Simulation summary

| crystal | space group | method | remark | volume [Å³/atom] | measured |
|---|---|---|---|---|---|
| tetragonal Au<sub>2</sub>Pb | I4<sub>1</sub>/amd, #141 | WC | - | 21.4 | Au2Pb (Fd-3m): volume 20.75 Å³/atom (diffraction) |
| NbMoN2 | P3m1 | DFT (r2SCAN) | - | 10.4 | - |
| 2H-tantalum(IV) sulfide | - | PBE+D3(BJ) | - | 18.9 | volume 19.18 Å³/atom (diffraction) |
| 4H-cadmium(II) iodide | - | PBE+D3(BJ) | - | 35.4 | CdI2 (P3m1): volume 35.47 Å³/atom (diffraction) |
| tetragonal Hf<sub>2</sub>Ge | I4/mcm, #140 | MACE-MPA-0 (machine-learned potential) | - | 19.4 | - |
| hexagonal Ti<sub>4</sub>CoAlN<sub>2</sub> | P-6m2, #187 | PET-OMat-S (machine-learned potential) | - | 12.5 | - |
| rhombohedral ordered In<sub>0.4</sub>Ga<sub>0.4</sub>Al<sub>0.2</sub>As | R3m, #160 | PET-OMAD-S (machine-learned potential) | - | 25.0 | - |
| rhombohedral CdInAlO<sub>4</sub> | R3m, #160 | DFT (PBE) | - | 12.6 | - |
| triclinic B<sub>4</sub>N<sub>2</sub>AsP | P1, #1 | PBE+D3(BJ) | doubtful: it relaxed to a cell whose proportions differ from the given one's by over 8% | 10.1 | - |
| tetragonal tin tetrafluoride | I4/mmm, #139 | PET-MAD-S 1.6+D3(BJ) (machine-learned potential) | - | 13.0 | volume 13.01 Å³/atom (diffraction) |
| orthorhombic Cu<sub>3</sub>SbSe<sub>4</sub> | Fmm2, #42 | DFT (r2SCAN) | - | 22.7 | Cu3SbSe4 (I-42m): volume 22.59 Å³/atom (diffraction) |
| γ-aluminium hydride | - | PBEsol+D3(BJ) | - | 9.5 | volume 9.52 Å³/atom (293 K, diffraction) |
| tetragonal ordered Mg<sub>0.5</sub>Cd<sub>0.5</sub>GeAs<sub>2</sub> | I-4, #82 | DFT (PBEsol) | - | 24.8 | - |
| orthorhombic ordered Si<sub>0.5</sub>Ge<sub>0.5</sub> | Imm2, #44 | DFT (PBEsol) | - | 21.4 | - |
| C14 zirconium dialuminide | - | DFT (PBE) | - | 17.7 | - |
| monoclinic In<sub>2</sub>AlPAs<sub>2</sub> | Cm, #8 | DFT-LDA | - | 24.6 | - |